Compound; Space group; Method; Result; measured
Na2CrO4; Cmcm; hybrid DFT (HSE06); theoretical least direct gap 4.28 eV; -
Al2BiP; I-42d; hybrid DFT (HSE06); theoretical least direct gap 1.45 eV; -
Nb15MoO40F; C2; hybrid DFT (HSE06); theoretical least direct gap 3.45 eV; -
CaMn2P2; P-3m1; hybrid DFT (HSE06); theoretical least direct gap 1.54 eV; -
PbSnS2; Pmc21; hybrid DFT (HSE06); theoretical least direct gap 1.58 eV; -
CuNiF6; R-3; hybrid DFT (HSE06); theoretical least direct gap 1.61 eV; -
CaCdSe2; P4/nmm; hybrid DFT (HSE06); "theoretical least direct gap 2.29 eV; theoretical band gap with spin-orbit coupling 1.87 eV"; -
ordered In0.5Ga0.5N; Pna21; hybrid DFT (HSE06); "theoretical least direct gap 1.72 eV; theoretical band gap with spin-orbit coupling 1.72 eV"; In0.5Ga0.5N (alloy, wurtzite, P63mc): band gap = 1.75 eV (film, 295 K, optical absorption)
AgCuHgGeSe4; I-4; hybrid DFT (HSE06); "theoretical least direct gap 0.65 eV; theoretical band gap with spin-orbit coupling 0.58 eV"; -
Bi2Al4O9; Pbam; hybrid DFT (HSE06); "theoretical least direct gap 4.10 eV; theoretical band gap with spin-orbit coupling 3.92 eV"; -
anatase-type ZrO2; I41/amd; hybrid DFT (HSE06); "theoretical least direct gap 5.81 eV; density 4.79 g/cm³; energy above competing phases 19 meV/atom"; "ZrO2 (baddeleyite, P21/c): density = 5.89 g/cm³; ZrO2 (monoclinic, P21/c): smallest direct gap = 5.3 eV (electron energy loss spectroscopy)"
Na4NiO4; P-1; r2SCAN+U; theoretical least direct gap 0.52 eV; -
Mg2V4O9; C2/c; hybrid DFT (HSE06); theoretical least direct gap 2.14 eV; -
GdTiO3; Pnma; r2SCAN+U; theoretical least direct gap 1.14 eV; -
AuScO2; R-3m; hybrid DFT (HSE06); theoretical least direct gap 2.95 eV; -
X2-Sc2SiO5; C2/c; PBE0; "theoretical least direct gap 7.23 eV; density 3.50 g/cm³; energy above competing phases 15 meV/atom"; density = 3.52 g/cm³ (monoclinic C2/c, single crystal)